Simulation summary

At the DFT (r2SCAN) level, V15F32 (P-1) shows a crystal density of 4.28 g cm⁻³, an E_compound − E_competing phases of 23 meV atom⁻¹ and an E_coh of 5.15 eV atom⁻¹. According to AMSET without the carriers' screening of phonons (r2SCAN's bands fitted to HSE06's, with spin-orbit coupling), AuGaTe4Zn2 (I-42m) (temperature: 600, bands: hse06, carriers: holes, doping: 19) has a Seebeck coefficient calculated with AMSET at 600 K and a hole concentration of 10¹⁹ cm⁻³ of 353 μV K⁻¹, a maximum p-type power factor at 600 K from AMSET of 19.0 μW/(cm K²), a p-type PF_max (AMSET, best axis, 600 K) of 19.6 μW/(cm K²), a thermoelectric power factor (PF) anisotropy ratio, best/worst axis, with hole doping optimized for the best axis (AMSET, T = 600 K) of 1.1 and a figure of merit zT at 600 K and optimal hole doping, using an assumed value of κl of 0.71. At the HSE06+D3 level, O2S (Aea2) shows a net magnetic moment μ of 0.00 μ_B/atom. At the DFT (r2SCAN) level, a Cr2Ga3O12Y3(100) slab (Ia-3d) (remark: may be polar) shows a specific surface energy of 1.91 J m-2. According to hybrid DFT (HSE06), As4Ga2MgSi (I-42m) has a calculated Eg of 1.55 eV. At the DFT (r2SCAN) level, Nb3S4 (P63/m) shows a shear elastic modulus of 53 GPa and a Young's modulus of elasticity of 134 GPa. At the DFT (r2SCAN) level, the (10-17) surface of LiLa2Mg3 (R-3m) shows a WF of 3.06 eV. At the r2SCAN+rVV10 level, BiTe2Tl (Fd-3m) shows an average volume per atom of 34.5 Å3/atom. According to r2SCAN+rVV10, Al2As4MgSi (I-4) has a compression modulus of 72 GPa. According to DFT (r2SCAN), AgScSe2 (P3m1) has a net magnetic moment μ of 0.00 μ_B/atom. At the DFT (r2SCAN) level, In2Se3 (R-3m) (carriers: electrons, per-atom: 0.1) shows a superconducting critical temperature Tc with 0.1 added electrons per atom in r2SCAN of 0.0 K, a r2SCAN superconducting transition temperature from anisotropic theory with 0.1 added electrons per atom of 0.0 K, a λ (r2SCAN, electron doping of 0.1 e/atom) of 0.30 and an Allen-Dynes logarithmic average frequency ωln for n-type doping of 0.1 carriers per atom, calculated with r2SCAN of 12.4 meV. According to DFT (r2SCAN), vasilite (Pd16S7) has a compression modulus of 144 GPa. According to DFT (r2SCAN), Al3ClK2O12Si3Tl2 (P23) has a crystal density of 3.59 g cm⁻³, an E_compound − E_competing phases of 19 meV atom⁻¹ and an E_coh of 5.62 eV atom⁻¹. At the DFT (r2SCAN) level, C2MnN2Si3 (P-4m2) shows a net magnetic moment μ of 0.00 μ_B/atom. According to r2SCAN+rVV10, AsCuNa2S4 (I-4) has a crystal density of 3.02 g cm⁻³, an E_compound − E_competing phases of 38 meV atom⁻¹ and an E_coh of 3.41 eV atom⁻¹. Experiment gives SiTeZr (P4/nmm) a density of 6.309 g/cm³ (tetragonal, X-ray density from lattice parameters). At the rev-vdW-DF2 level, SiTeZr (P4/nmm) shows a crystal density of 6.28 g cm⁻³, an E_compound − E_competing phases of -48 meV atom⁻¹ and a D(EF) of 0.16 per eV per atom. At the DFT (r2SCAN) level, an OTa8(110) slab (I4/mmm) shows a specific surface energy of 2.54 J m-2. At the hybrid DFT (HSE06) level, Ca2Ge3O8 (R-3m) shows a formation energy from the elements of -2.18 eV atom⁻¹. At the hybrid DFT (HSE06) level, Al6Be5O14 (P21) shows a calculated Eg^dir of 6.98 eV. According to DFT (r2SCAN), a Mn6ScSi6(10-11) slab (P6/mmm) has a WF of 4.66 eV. At the r2SCAN+rVV10 level, a CsPrS2SeZn(130) slab (Cmcm) shows a specific surface energy of 0.43 J m-2. At the DFT (r2SCAN) level, BeO9P2W (P2/c) shows a formation energy from the elements of -2.40 eV atom⁻¹. At the AMSET without the carriers' screening of phonons (r2SCAN's bands fitted to HSE06's, with spin-orbit coupling) level, Te2Se (C2) (temperature: 300, bands: hse06, carriers: holes, doping: 19) shows a polar optical phonon scattering rate of holes in the pure crystal at 300 K of 20.5 per ps and a Seebeck coefficient calculated with AMSET at 300 K and a hole concentration of 10¹⁹ cm⁻³ of 253 μV K⁻¹. In the lab, InN (P63mc) shows a volume of 15.39 Å³/atom (diffraction). According to DFT (r2SCAN), InN (Pa-3) has an average volume per atom of 14.5 Å3/atom.